Calculated properties

Crystal & Space group & Case & measured & Theory & Remark & Result \\
\hline
Mg2Zn2S3Se & #38 & -1% biaxial strain in the (100) plane & - & optB88-vdW & - & harmonic average of the effective mass of holes over crystal directions 0.476 mₑ; energy difference ΔE with respect to the unstrained lattice 1.726 meV/atom; mean biaxial stress (tension positive) -1.058 GPa \\
gamma-triphosphorus pentanitride & - & at 2 GPa & P3N5 (amorphous): static permittivity = 4.4 (film, 298 K, plasma-deposited, independent of frequency) & DFT (PBEsol) & - & static k value 10.4 \\
Ga2Al2Sb3As & Amm2 & - & - & PBE+D3 & doubtful: the gap is so narrow that the bands may be inverted & harmonic average of the effective mass of holes over crystal directions 0.062 mₑ \\
hafnium titanate & #51 & Pmma order with 0% unlike pairs & - & PET-OMAD-S (machine-learned potential) & - & cell volume per atom 18.4 Å^3/atom \\
Pb6SSe2Te3 & #12 & +2.4% biaxial strain in the (001) plane & - & GFN1-xTB (tight binding) & - & cell volume per atom 27.7 Å^3/atom \\
MoCoSi4 & #166 & at 1.5 GPa & - & PET-OMat-S (machine-learned potential) & - & cell volume per atom 14.2 Å^3/atom \\
HfSeTe & P2/m & -2.4% uniaxial strain along [100] & - & vdW-DF-cx & - & energy difference ΔE with respect to the unstrained lattice 1.819 meV/atom; uniaxial stress (tension positive) -0.968 GPa \\
CdZnS2 & #160 & - & - & PET-OMat-S (machine-learned potential) & - & lowest q = 0 optical phonon frequency ν_opt (minus sign if imaginary) 54.70 cm^-1 \\
α-PbF2 & Pnma & +3.6% biaxial strain in the (001) plane & - & GLLB-SC & - & harmonic average of the effective mass of holes over crystal directions 2.105 mₑ \\
KInHf2Se6 & Amm2 & - & - & DFT (PBE) & - & D(E) averaged from about 0.2 eV below to about 0.2 eV above EF 0.314 states/eV per atom \\
molybdenum phosphide & #187 & -2% biaxial strain in the (10-10) plane & unstrained MoP (P-6m2): highest zone-centre phonon = 409 cm⁻¹ (single crystal, Raman at room temperature) & DFT (PBE) & without LO-TO splitting & highest Γ-point phonon frequency 418 cm^-1 \\
GeSn3S5Se3 & #6 & +0.8% biaxial strain in the (001) plane & - & PBE+D3(BJ) & - & longest S–X distance (X = first-shell neighbor) 2.619 Å; strain along the (001) plane normal -0.806 % \\
Ca2HfSnO6 & #123 & - & - & DFT (PBE) & - & calculated minimum direct band gap 3.327 eV \\
AgInCuSn & Pm & +1.2% biaxial strain in the (001) plane & - & DFT (PBEsol) & - & D(E) averaged from about 0.2 eV below to about 0.2 eV above EF 0.342 states/eV per atom; energy difference ΔE with respect to the unstrained lattice 0.912 meV/atom \\
Fe3Co4PtPd4 & #25 & -2.25% biaxial strain in the (010) plane & - & r2SCAN meta-GGA & - & D(E) averaged from about 0.4 eV below to about 0.4 eV above EF 0.581 states/eV per atom; spin polarisation in the vicinity of the Fermi level -52.08 %; largest local spin magnetic moment μ_spin 3.262 μ_B \\
MgZnSc4Se8 & #216 & -2% biaxial strain in the (001) plane & - & DFT-LDA & - & calculated electronic band gap 0.27 eV \\
Ag5InAsO6 & #149 & +1.5% biaxial strain in the (0001) plane & - & DFT (PBEsol) & - & cell volume per atom 13.4 Å^3/atom \\
HfMoO5 & #6 & -1.5% biaxial strain in the (001) plane & - & PET-OMat-S+D3(BJ) (machine-learned potential) & - & cell volume per atom 13.3 Å^3/atom \\
Cr2F5 & C2/c & -0.75% uniaxial strain along [010] & unstrained Cr2F5 (C2/c): volume = 12.87 Å³/atom (diffraction) & PET-OMat-S (machine-learned potential) & - & cell volume per atom 13.6 Å^3/atom \\
Fe2Pt3Ni3 & P-4m2 & - & - & SCAN & doubtful: it includes the strain energy of another functional's geometry & formation energy -0.33 eV per atom \\
WMoO6 & Amm2 & +2% biaxial strain in the (001) plane, other dimensions held & - & HSE06@PBE & - & calculated electronic band gap 2.89 eV \\
AgAl & #166 & -1% uniaxial strain along [1-100] & - & DFT (PBEsol) & - & length of lattice vector c 13.19 Å; volumetric mass density 6.917 g/cc; average nearest-neighbour interatomic distance 2.752 Å; minimum distance from Ag to its nearest neighbors 2.752 Å; longest Ag–X distance (X = first-shell neighbor) 2.946 Å; mean ε_trans 0.521 % \\
YSc2InN4 & #119 & +0.75% biaxial strain in the (001) plane & - & PET-OMAD-S+D3(BJ) (machine-learned potential) & - & cell volume per atom 12.2 Å^3/atom \\
high quartz (silicon dioxide) & - & - & SiO2 (alpha, P3121): formation enthalpy = -910.94 kJ/mol (298 K) & r2SCAN meta-GGA & - & formation energy -3.01 eV per atom \\
Ba2STe & R-3m & - & - & DFT (PBEsol) & without LO-TO splitting & highest Γ-point phonon frequency 169 cm^-1 \\
InAl3O6 & #148 & - & - & DFT (PBEsol) & - & cell volume per atom 10.1 Å^3/atom \\
W4C3Si5 & #8 & - & - & PET-MAD-S 1.6 (machine-learned potential) & without LO-TO splitting & highest Γ-point phonon frequency 776 cm^-1 \\
Sr2Zr2Se3Te3 & #38 & on the lattice of Ba2Zr2Se3Te3 & - & vdW-DF-cx & - & D(E) averaged from about 0.2 eV below to about 0.2 eV above EF 0.233 states/eV per atom \\
titanium aluminide & #187 & - & - & DFT (PBE) & - & D(E) averaged from about 0.2 eV below to about 0.2 eV above EF 1.185 states/eV per atom; avg. Fermi velocity vF 3.021 10⁵ m/s; spin polarisation in the vicinity of the Fermi level -15.12 %; largest local spin magnetic moment μ_spin 0.220 μ_B; energy relative to the CuPt-type phase -62.05 meV/atom \\
Au2PdSn & #225 & - & - & DFT-LDA & - & D(E) averaged from about 0.2 eV below to about 0.2 eV above EF 0.500 states/eV per atom; avg. Fermi velocity vF 6.914 10⁵ m/s \\
Pb2ZrSnO6 & #99 & - & - & DFT (PBE) & - & volumetric mass density 8.187 g/cc; average nearest-neighbour interatomic distance 2.164 Å; cell parameter a 4.172 Å; length of lattice vector c 8.393 Å; Sn-site bond distance averaged over the first neighbor shell 2.009 Å \\
D022 vanadium trialuminide & #139 & - & - & DFT (PBEsol) & doubtful & D(E) averaged from about 0.2 eV below to about 0.2 eV above EF 0.204 states/eV per atom \\